First-principles data

Crystal & Space group & Case & Functional & Remark & Result & experimental value \\
\hline
cubic Ba2As & #225 & - & DFT (LDA) & - & DOS near EF (about ±0.2 eV) 0.884 states/eV per atom; ⟨vF⟩ 3.287 10⁵ m/s & - \\
hexagonal WNi3 & #194 & using the WIr3 cell parameters & HISS & doubtful & DOS near EF (about ±0.2 eV) 0.449 states/eV per atom & - \\
trigonal TaNbSi2C4 & #156 & - & DFT (r2SCAN) & - & DOS near EF (about ±0.2 eV) 0.350 states/eV per atom & - \\
orthorhombic CaAg3Ga2 & #65 & biaxially strained by +2% in the (001) plane, cell otherwise fixed & optB88-vdW & - & DOS near EF (about ±0.2 eV) 0.370 states/eV per atom & - \\
monoclinic MgRhZn & #6 & - & DFT (PBEsol) & - & DOS near EF (about ±0.2 eV) 0.328 states/eV per atom; Hill-averaged shear modulus GH 37.24 GPa; E_Hill 100.8 GPa; isotropically averaged Drude plasma energy 5.019 eV; bulk resistivity × MFP, directional mean 13.96 10⁻¹⁶ Ω m²; Poisson's ratio from the Hill-averaged bulk and shear moduli 0.353 & - \\
In2Al2As3N & Amm2 & - & DFT (r2SCAN) & - & DOS near EF (about ±0.2 eV) 0.100 states/eV per atom & - \\
cubic Sc2ZnAg & #225 & - & WC & - & DOS near EF (about ±0.2 eV) 0.915 states/eV per atom; ⟨vF⟩ 3.644 10⁵ m/s & - \\
orthorhombic MoIr & #38 & - & vdW-DF-C09 & - & DOS near EF (about ±0.2 eV) 0.758 states/eV per atom & - \\
trigonal CaLaPd2As2 & #164 & - & DFT (LDA) & - & DOS near EF (about ±0.2 eV) 0.325 states/eV per atom & - \\
Heusler TiCo2Al & Fm-3m & - & DFT (PBEsol) & - & DOS near EF (about ±0.2 eV) 0.490 states/eV per atom; ⟨vF⟩ 3.025 10⁵ m/s; spin polarization near EF 57.62 %; maximum spin magnetic moment on a single atom 0.574 μ_B & ordered moment 0.35 μB (for Co) \\
orthorhombic HfTiCN & #31 & - & BEEF-vdW & - & DOS near EF (about ±0.2 eV) 0.303 states/eV per atom & - \\
trigonal PbSi2CGe2 & #156 & - & DFT (r2SCAN) & - & DOS near EF (about ±0.2 eV) 0.046 states/eV per atom & - \\